formula & space group & system & method & result & observed \\
\hline
Bi3SbTe6 & Cm & - & r²SCAN+D3(BJ) & calculated bandgap 0.8 eV & - \\
potassium iodate (KIO₃) & No. 31 & - & r2SCAN & V/N 18 A^3/atom & KIO3 (P1): volume = 17.76 Å³/atom (diffraction) \\
In₂AlGaS₆ & No. 1 & on the lattice of In2AlGaSe6 & HSE06 & calculated bandgap 2.7 eV & - \\
AuLi4 & I4/mmm & - & PBEsol & calculated bandgap 0.0 eV & - \\
Nb₁₀SnPb & No. 12 & -0.75% uniaxial strain along [100] & r2SCAN & V/N 19 A^3/atom & - \\
Zn5S2Se3 & Imm2 & - & r2SCAN & lowest q = 0 optical phonon frequency ν_opt (minus sign if imaginary) 56.43 cm^-1; mean clamped-ion dielectric constant 6.011; orientationally averaged refractive index in the long-wavelength limit 2.452 & - \\
VSeBr & No. 11 & at 6 GPa & revTPSS & largest atomic spin magnetic moment 1.901 μ_B & - \\
LuTi₂Ga₄ & No. 139 & +3.6% uniaxial strain along [001] & r2SCAN & lattice parameter along the a axis 6.592 Å; c-axis lattice parameter 5.638 Å; theoretical density 7.451 g/cc; average nearest-neighbor distance 2.674 Å; minimum first-shell distance around Ga 2.586 Å; longest Ga–X distance (X = first-shell neighbor) 2.992 Å & unstrained LuTi2Ga4 (YbMo2Al4 type, I4/mmm): a = 6.662, c = 5.484 Å \\
Ba₄PBiO & No. 107 & +1.5% shear strain between [100] and [001] & HSE06 & calculated bandgap 1.1 eV & - \\
La2Se3 & C2/m & - & vdW-DF-cx & calculated E_g^dir 1.727 eV & La2Se3 (I-43d): band gap = 2.3 eV \\
IrCuZnGa & No. 119 & - & r2SCAN & lattice parameter along the a axis 3.816 Å; c-axis lattice parameter 7.298 Å; theoretical density 12.21 g/cc; average nearest-neighbor distance 2.640 Å & - \\
Cs3RbCu2AsP & Pm & - & PET-OMAD-S (machine-learned potential) & V/N 32 A^3/atom & - \\
TaNbW₈Mo₂ & No. 2 & - & r2SCAN & V/N 16 A^3/atom & - \\
LaAgO2 & P63/mmc & - & PBEsol & lowest q = 0 optical phonon frequency ν_opt (minus sign if imaginary) 25.70 cm^-1; mean clamped-ion dielectric constant 4.945; orientationally averaged refractive index in the long-wavelength limit 2.224; optical anisotropy Δn (n_e − n_o) -0.067 & - \\
Sc₂Zr₂BiSb & No. 107 & - & r²SCAN+rVV10 & ΔE_f -0.7 eV per atom & - \\
Ta4Cr3 & I4/mmm & - & r2SCAN & V/N 15 A^3/atom & - \\